First-principles data

## orthorhombic Fe7Co2Al3 [Immm]
DFT-PBEsol results
mean distance from Co to its 8 nearest neighbours: 2.441 Å

## monoclinic ordered LaIn0.5Ga0.5O3 [C2/m]
SevenNet-l3i5 (machine-learned potential) results
volume: 13.3 Å³ per atom

## orthorhombic ScBiO3 [Pnma], (100) surface plane, 8.8 Å thick layer
N12-SX results
ionization potential: 6.00 eV

## orthorhombic BaInP [Pnma]
optB88-vdW results
density of states within about 0.4 eV of the Fermi level: 0.198 states/eV per atom

## Sn2SeTe [Pmm2]
DFT-PBEsol results
calculated band gap: 0.00 eV

## orthorhombic Sr3Pd3Ga2Sn [Amm2]
DFT-r2SCAN results
remark: doubtful: the cells may differ in a second way, such as a distortion that only some of them made, so their differences needn't come from the stated change
density: 6.609 g/cm³
mean distance to the nearest neighbour: 2.821 Å
lattice constant a: 4.344 Å
lattice constant b: 12.54 Å
lattice constant c: 7.752 Å
mean distance from Ga to its 6 nearest neighbours: 2.869 Å

## orthorhombic SrMn2SiGe [Cmcm]
HSE03 results
calculated band gap: 0.00 eV

## monoclinic Ca3Al2Ge4 [C2/m]
PET-OMat-S (machine-learned potential) results
shear modulus (Hill average): 26.94 GPa
Young's modulus (Hill average): 68.14 GPa
Poisson's ratio (Hill average): 0.265
longitudinal speed of sound in a polycrystal: 4.710 km/s
transverse speed of sound in a polycrystal: 2.665 km/s
elastic Debye temperature: 312.1 K

## CaY2Au2AgIn3 [Imm2]
N12 results
volume: 22.6 Å³ per atom

## orthorhombic HgZn2S3 [Cmc21]
DFT-PBEsol results
energy of formation: -0.60 eV per atom

## Al5As3Sb2 [Cm], (010) surface, 8.3 Å film
DFT-HSE06 results
mean distance to the nearest neighbour: 2.479 Å
distance between the film's outermost nuclei: 7.021 Å
shortest distance between two atoms: 2.422 Å

## tetragonal rutile tin(IV) oxide, Na_Sn center, doped with 6.25% sodium
r²SCAN+D3(BJ) results
net spin moment of the cell: 3 μB
largest spin moment on one atom: 0.483 μB

## rhombohedral ordered GeS0.2Se0.6Te0.2 [R3m], Sn_Ge center (next to 3 S), on 1 of 20 sublattice sites
r²SCAN+rVV10 results
substitution energy: -0.53 eV

## tetragonal Rh4NiIn5 [P4/mmm], (110) surface plane, 8.8 Å thick layer
DFT-r2SCAN results
surface energy: 1.21 J/m²

## tetragonal calcium indium sulfide [I422]
DFT-r2SCAN results
volume: 24.6 Å³ per atom
expt.: CaIn2S4 (Fd-3m): volume = 22.33 Å³/atom (diffraction)

## La2AgSi [P21/m]
PET-MAD-S 1.6 (machine-learned potential) results
lowest optical phonon at the zone centre (negative if imaginary): 55.20 cm⁻¹

## hexagonal ordered Hf0.5Ti0.5As0.5P0.5 [P63mc]
DFT-r2SCAN results
lattice constant a: 3.642 Å
lattice constant c: 12.19 Å

## tetragonal Zr4AlAs [P4/mcc], (101) surface plane, 4.2 Å thick layer
DFT-r2SCAN results
surface energy: 1.74 J/m²

## monoclinic La2NiPtO6 [C2/m], Al_Ni center, on 1 of 4 sublattice sites
DFT-r2SCAN results
remark: not the ground state
lattice constant a: 9.691 Å
lattice constant b: 5.504 Å
lattice constant c: 5.651 Å
mean distance from the doped site to its 6 nearest neighbours: 1.932 Å
change in volume per atom: -0.607 %

## orthorhombic NbAu2 [Cmcm], (001) surface plane, 4.8 Å thick layer
DFT-HSE06 results
calculated band gap: 0.00 eV

## rhombohedral HgGe2S2 [R-3m], (11-20) surface plane, 5.4 Å thick layer
DFT-r2SCAN results
ionization potential: 5.31 eV

## cubic Ag7Sn [Fm-3m], Ag_Sn^{0} center, 32-site supercell
DFT-r2SCAN results
remark: doubtful
density of states within about 0.4 eV of the Fermi level: 0.250 states/eV per atom

## tetragonal TiMnCu4In2 [P4/mmm], Mo_Ti center, on 1 of 4 sublattice sites
MACE-MPA-0 (machine-learned potential) results
substitution energy: 1.73 eV

## Sr2MgIr4Ge3 [P-4m2], Zn substituting for Mg, 1 in 4
DFT-r2SCAN results
substitution energy: 0.10 eV

## Sn2PtSe6 [C2/m], sheet, 2 layers
r²SCAN+rVV10 results
calculated smallest direct gap: 1.236 eV

## Cs2SbOF5 [I4mm], (100) surface, 6.3 Å film
PBEsol+D3(BJ) results
remark: doubtful: it includes the strain energy of another functional's geometry
surface energy: 0.24 J/m²

## Au5Cu4Al [P4/mmm], Cd substituting for Au (next to 2 Au and 8 Cu), 1 in 20
DFT-r2SCAN results
substitution energy: 0.06 eV

## rhombohedral InGa2P3 [R3], In_Ga^{0} center (site 1 of 2), 24-atom cell, μi = μi(pure element)
DFT-HSE06 results
defect formation energy: 0.59 eV

## cubic LaYAl2 [Fm-3m], Y_La^{0} center, 32-site supercell
OFR2 results
density of states within about 0.4 eV of the Fermi level: 0.471 states/eV per atom

## LaTaO4 [Cmc21], (110) surface, 11.4 Å film
DFT-HSE06 results
ionization potential: 6.66 eV

## tetragonal Rh3CoAl4 [P4/mmm], O_i^{0} center, 32-site supercell
DFT-r2SCAN results
largest shift of a host atom: 0.398 Å

## α-plumbic oxide [Pbcn], P_O center, on 1 of 16 sublattice sites
DFT (LDA) results
substitution energy: 2.56 eV